DFT results

| Compound | Symmetry | Case | Method | Remark | Result | measured |
|---|---|---|---|---|---|---|
| CoFe | No. 221 | uniaxial strain ε = +3% along [111] | MACE-MPA-0 (machine-learned potential) | - | average volume per atom 12 Å3/atom | unstrained CoFe (Pm-3m): volume = 11.66 Å³/atom (diffraction) |
| Ti2Co2GeSi | No. 174 | - | SCAN | doubtful: it includes the strain energy of another functional's geometry | ΔHf -0.7 eV/atom | - |
| Sr2GaSbO6 | Fm-3m | -1% biaxial strain in the (110) plane | PBEsol | - | calculated VBM–CBM gap 1.2 eV | unstrained Sr2GaSbO6 (I4/m): band gap = 3.52 eV (powder, 295 K, diffuse reflectance) |
| HfGe4SiN8 | C2/m | - | PBEsol | doubtful: it includes the strain energy of another functional's geometry | ΔHf -0.4 eV/atom | - |
| cubic CsSnBr3 | Pm-3m | - | PBEsol | - | ν_VRH 0.318; polycrystalline longitudinal elastic wave velocity vl 2.886 km/s; transverse sound velocity vt of the polycrystalline aggregate 1.491 km/s; ΘD (elastic) 147.1 K | - |
| VSnSe4 | No. 164 | - | r2SCAN+rVV10 | - | near-Fermi-level density of states (DOS, window half-width ≈ 0.2 eV) 0.444 states/eV per atom; spin polarization near the Fermi level 71.62 %; maximum spin magnetic moment on a single atom 1.538 Bohr magnetons | - |
| Sc2BiO4Br | No. 123 | - | PBEsol | - | ΔHf -2.5 eV/atom | - |
| HfVCN | No. 160 | - | r2SCAN | - | near-Fermi-level density of states (DOS, window half-width ≈ 0.2 eV) 0.424 states/eV per atom; mean Fermi speed 4.188 10⁵ m/s | - |
| HgZnSeTe | No. 156 | under biaxial strain of +3% in the (11-20) plane | r2SCAN | without LO-TO splitting | highest optical phonon frequency at Γ 186 cm-1 | - |
| Bi2CdS4 | No. 122 | - | PBE | - | average volume per atom 27 Å3/atom | - |
| WVO4 | No. 31 | under biaxial strain of +3% in the (010) plane | BLYP | - | near-Fermi-level density of states (DOS, window half-width ≈ 0.4 eV) 0.477 states/eV per atom; spin polarization near the Fermi level 39.46 %; maximum spin magnetic moment on a single atom 1.293 Bohr magnetons | - |
| Al2PAs | No. 160 | - | PBE | - | C13 37.32 GPa; C33 149.4 GPa; C44 38.27 GPa; ν_VRH 0.257; HV (empirical estimate) 6.543 GPa; polycrystalline longitudinal elastic wave velocity vl 6.649 km/s | - |